CrAl$_2$ (Pnma), ↑↓↑↓ spin stacking of (010) planes by r2SCAN+SOC => magnetization M 0.00 μB/atom
Ca$_3$Ga$_2$O$_6$ (I4/mmm), under uniaxial strain of +2% in the [100] direction by evGW0@r2SCAN => calculated bandgap energy 3.65 eV
Bi$_2$O$_3$ (P31c), under biaxial strain of -3.6% in the (0001) plane by DFT-HSE06 => calculated bandgap energy 2.26 eV [measured: unstrained Bi2O3 (α, monoclinic, P21/c): band gap 2.85 eV]
Y$_3$Sc$_3$RhPbSi (P-6) by DFT (LDA) (remark: doubtful: the average over energy may be far from the value at the Fermi level itself, and can even change the other way) => DOS near E$_F$ (about ±0.2 eV) 1.052 states/eV per atom
SbAgSe2 (R-3m) by rVV10 => DOS near E$_F$ (about ±0.2 eV) 0.104 states/eV per atom
Ba$_2$Al$_3$GaSe$_8$ (Pm) by vdW-DF-C09 => electron effective mass m* 0.60 m₀
Ti$_2$Ir$_2$CoCuAl$_2$ (P-4m2), parallel spin alignment by DFT-HSE06 => magnetization M 0.18 μB/atom
NpRh$_2$Ge$_2$ (I4/mmm), under biaxial strain of +0.5% in the (110) plane by CHGNet 0.3.0 (machine-learned potential) => elastic strain energy 0.393 meV atom⁻¹, average in-plane stress (σ$_{xx}$ + σ$_{yy}$)/2 (tensile > 0) 0.685 GPa
MgZrCo2 (Fm-3m), +4.5% biaxial strain in the (110) plane, other dimensions held by optB88-vdW => DOS near E$_F$ (about ±0.2 eV) 0.515 states/eV per atom, mean Fermi velocity ⟨v$_F$⟩ 2.984 10⁵ m/s
CoPtPdNi5 (P4/mmm) by DFT (LDA) => E$_f$ 0.02 eV atom⁻¹
kesterite Cu$_2$ZnSnSe$_4$ (I-4), under uniaxial strain of -2% in the [100] direction by vdW-DF2 => volume per atom 26.3 A^3/atom [measured: unstrained Cu2ZnSnSe4 (I-42m): volume 22.93 Å³/atom (diffraction)]
Ca$_2$FeO$_3$Cl (P4/nmm), under biaxial strain of -1% in the (001) plane by SevenNet-l3i5 (machine-learned potential) => elastic strain energy 1.769 meV atom⁻¹, average in-plane stress (σ$_{xx}$ + σ$_{yy}$)/2 (tensile > 0) -1.863 GPa